Calculated properties

Formula & Symmetry & Case & lab value & Theory & Remark & Result \\
\hline
BiTeI (bismuth telluride iodide) & #156 & - & highest zone-centre phonon 150 cm⁻¹ (trigonal layered ambient-pressure phase, single crystal, polarised Raman spectroscopy) & optB86b-vdW & without LO-TO splitting & highest phonon wavenumber at q = 0 (without LO–TO splitting) 148 cm^-1 \\
CoPS3 (cobalt phosphorus trisulfide) & #12 & - & - & r2SCAN+D4 & - & longitudinal sound velocity 4.53 km/s; transverse acoustic velocity 2.63 km/s; Debye temperature 282 K \\
hexagonal gallium(II) sulfide & - & - & a = 3.587, c = 15.504 Å (2H hexagonal (beta), X-ray diffraction) & PBE & - & lattice constant a 3.630 angstrom; lattice constant c 17.780 angstrom \\
Ga4Pb4GeS12 & #114 & - & - & PBEsol & - & heat of formation -0.60 eV per atom \\
Th3P4-type hafnium(IV) nitride & - & - & - & BEEF-vdW & - & heat of formation -1.48 eV per atom \\
TbB2 (terbium diboride) & #191 & - & a = 3.29, c = 3.878 Å (AlB2 type) & RPBE & - & lattice constant a 3.327 angstrom; lattice constant c 3.928 angstrom \\
Rb2CO3 (rubidium carbonate) & #14 & - & formation enthalpy -1136 kJ/mol (298 K) & revTPSS & - & heat of formation -1.73 eV per atom \\
K3SmAs2S8 & C2/c & - & - & r2SCAN & - & heat of formation -1.09 eV per atom \\
RhAs3 & Im-3 & - & a = 8.443 Å & r2SCAN+D4 & - & lattice constant a 8.469 angstrom \\
beta-Ag2Te & P21/c & - & a = 8.162, b = 4.467, c = 8.973 Å (monoclinic beta phase, P21/c setting, on the paper's own axes) & HSE06 & - & lattice constant a 8.056 angstrom; b 4.508 angstrom; lattice constant c 9.065 angstrom; ∠(a, c) 121.75 degrees \\
Li4GeS4 (lithium thiogermanate) & #62 & using the r²SCAN-relaxed structure & band gap 4.13 eV (orthorhombic) & DD-RSH-CAM with spin-orbit coupling & - & theoretical lowest direct bandgap 4.78 eV \\
β-potassium hexafluoroaluminate & - & - & - & PBE & - & lattice constant a 13.560 angstrom; lattice constant c 8.733 angstrom \\